Calculated properties

At the MS-B86bl level, Sn2TaV [I4mm] (at a pressure of 3 GPa) shows a computed bandgap of 0.0 eV. According to HSE06, Cu3Au-type CrPt3 has a mean atomic volume of 15 Å³/atom. Experimentally, CrPt3 (Pm-3m) has a volume of 14.52 Å³/atom (diffraction). At the PBEsol level, Au4HfMg2Zr [P4/mmm] shows a bulk modulus K of 133 GPa. According to mBEEF, Cl6GaIn2Na [R-3] has a mean atomic volume of 27 Å³/atom. At the vdW-DF level, AgBaSn3 [I4mm] shows a mean atomic volume of 32 Å³/atom. At the r2SCAN level, HfGeO4 [I41/a] shows a unit cell dimension a of 4.854 Å, a cell parameter along the c axis of 10.52 Å, a crystal density of 8.443 g/cm^3, an average nearest-neighbor distance ⟨d_NN⟩ of 1.831 Å and an avg. distance from Hf to its 8 NNs of 2.194 Å. As measured, it has a = 4.85, c = 10.5 Å (scheelite). According to r2SCAN, CaCuP [P63/mmc] has a unit cell dimension a of 4.011 Å, a cell parameter along the c axis of 7.892 Å, a crystal density of 4.066 g/cm^3 and an average nearest-neighbor distance ⟨d_NN⟩ of 2.558 Å. In the lab, it shows a = 4.056, c = 7.805 Å (powder XRD). According to TASK, AsB3N2 [P3m1] (at a pressure of 4 GPa) has a near-Fermi-level density of states (DOS, window half-width ≈ 0.2 eV) of 0.067 states/eV per atom. At the PET-OMAD-S (machine-learned potential) level, AlAsGa3Sb3 [P3m1] (-3% [11-20] uniaxial strain) (remark: without LO-TO splitting) shows a highest Γ-point phonon frequency of 327 cm-1. According to r2SCAN, zincblende AlAs [F-43m] ((110) plane strained biaxially by +1.5%) has a computed bandgap of 1.7 eV. In experiments on unstrained AlAs (F-43m), the band gap is 2.17 eV (298 K). At the PET-MAD-S 1.6 (machine-learned potential) level, C2RhY [Amm2] (+2% [010] uniaxial strain, lateral dimensions fixed) shows a min. optical phonon freq. at Γ (imag. as negative) of 159.3 cm-1. According to PET-OMAD-S (machine-learned potential), Be2CdZn2S5 [R3m] (at 16 GPa) has a mean atomic volume of 16 Å³/atom. According to PBEsol, AgBi2CuIn2 [F222] has a bulk modulus K of 66 GPa. According to r2SCAN+D3(BJ), Au4S4I3Br [P1] has a formation energy of -0.2 eV/atom. According to r2SCAN+rVV10, Hg3MgSe4 [P-43m] (remark: doubtful: the gap is so narrow that the bands may be inverted) has a hole effective mass m_h* harmonically averaged over directions of 0.092 mₑ. According to r2SCAN, BrCdCl5IrRb [P1] has a mean atomic volume of 31 Å³/atom.